Calculated properties

| compound | symmetry | case | method | remark | result | expt. |
|---|---|---|---|---|---|---|
| HfLu2O4S | R-3m | - | r2SCAN meta-GGA | - | shear modulus 86 GPa; Young's modulus 221 GPa | - |
| O6SrTa2 | R32 | (01-12) surface | r2SCAN meta-GGA | - | surface energy 1.24 J/m2 | - |
| Fe12KSb3Sn3 | P-62m | - | r2SCAN meta-GGA | - | shear modulus 34 GPa; Young's modulus 88 GPa | - |
| Al11CuTi4 | I4/mmm | - | r2SCAN meta-GGA | - | volume 15.2 Å³/atom | - |
| AsBO3 | R3 | - | r²SCAN+rVV10 | - | formation energy -1.86 eV/atom | - |
| Cl2GeSe | Pna21 | - | HSE06 hybrid DFT | - | calculated band gap 4.06 eV | - |
| Mg4TiTaN6 | C2 | - | r2SCAN meta-GGA | - | volume 10.2 Å³/atom | - |
| niningerite (MgS) | - | put: donor, on: cation, density: saturated, kelvin: 300, level: hse06-edges | py-sc-fermi, on r²SCAN's energies with HSE06's band edges | or more | log10 of the dissolved donor atoms per cm³ 21.2 | - |
| C2Cl2PZr4 | P63/mmc | (0001) surface | r2SCAN meta-GGA | - | surface energy 0.02 J/m2 | - |
| Cd2Al6Te11 | C2 | - | HSE06 hybrid DFT | - | calculated band gap 2.41 eV | - |
| O2Si | I4/mmm | - | a learned potential, on slabs that it relaxed and DFT didn't | - | mean surface energy of the equilibrium shape, from slabs that a learned potential relaxed and DFT didn't 0.57 J/m²; share of the equilibrium shape on its main form of face, from slabs that a learned potential relaxed and DFT didn't 66 %; flatness of the equilibrium shape, from slabs that a learned potential relaxed and DFT didn't 1.04; elongation of the equilibrium shape, from slabs that a learned potential relaxed and DFT didn't 1; sphericity of the equilibrium shape, from slabs that a learned potential relaxed and DFT didn't 0.81 | - |
| Zr3SiO8 | I-42m | - | derived from the study of a defect (r²SCAN, against HSE06's band edges), and from the study of self-trapping (r²SCAN, with the carrier's self-interaction removed) | - | cost of replacing a hole by a proton -1.18 eV | - |
| Ag2S | P212121 | - | HSE06 hybrid DFT | - | calculated band gap 0.92 eV | Ag2S (P21/c): band gap 0.9 eV (300 K) |
| B2Co2Si | Cmmm | - | r2SCAN meta-GGA | - | bulk modulus 273 GPa | - |
| Ga2Lu3O18ScSr9 | P-3c1 | - | r2SCAN meta-GGA | - | volume 14.3 Å³/atom | - |
| monoclinic STa6 | - | - | r2SCAN meta-GGA | - | volume 17.5 Å³/atom | volume 17.44 Å³/atom (diffraction) |
| Cs2Cu3O2Br | P-3m1 | (0001) surface | r²SCAN+rVV10 | - | surface energy 0.36 J/m2 | - |
| HgPd2Zr6 | I4/mmm | (109) surface | r2SCAN meta-GGA | - | work function 3.95 eV | - |
| Pt2TaW2 | P4/mmm | (110) surface | r2SCAN meta-GGA | - | surface energy 2.31 J/m2 | - |
| Al7LiO48Ta16 | Fmmm | - | r2SCAN meta-GGA | - | bulk modulus 236 GPa | - |
| CuRb2Se2Te2V | C2/c | - | r²SCAN+rVV10 | - | shear modulus 7 GPa; Young's modulus 18 GPa | - |
| Lu3Pd5 | Cmcm | (001) surface | r²SCAN+rVV10 | - | surface energy 1.60 J/m2 | - |
| InGaAl2P4 | Pmn21 | start: r²SCAN | GW (G0W0@r²SCAN) | - | calculated band gap 2.44 eV | - |
| IrOs3 | Pmmn | - | r2SCAN meta-GGA | - | magnetic moment 0.00 μB/atom | - |
| rhombohedral perovskite AlLaO3 | - | V_O (q = 0) defect, O-rich regime | GGA-PBEsol | - | formation energy 6.27 eV | - |
| Ag23As7CHgO32 | P1 | - | r2SCAN meta-GGA | - | magnetic moment 0.00 μB/atom | - |
| Ga2Pt3Si4 | P-3m1 | - | r2SCAN meta-GGA | - | shear modulus 31 GPa; Young's modulus 88 GPa | - |
| Co2FeTi | Fm-3m | elements: metals | r2SCAN meta-GGA | - | energy of the cheapest swap of two unlike atoms 0.38 eV | - |
| N6O2Si9 | P21 | - | r2SCAN meta-GGA | - | bulk modulus 141 GPa | - |
| Na3Pr2YO6 | C2/c | - | r²SCAN+rVV10 | - | density 5.00 g/cm³; energy above competing phases 22 meV/atom | - |
| Cu3Be8Zn | R3m | - | r2SCAN meta-GGA | - | volume 9.1 Å³/atom | - |
| Ba2O8Si3 | P21 | - | r2SCAN meta-GGA | - | volume 15.7 Å³/atom | volume 15.67 Å³/atom (diffraction) |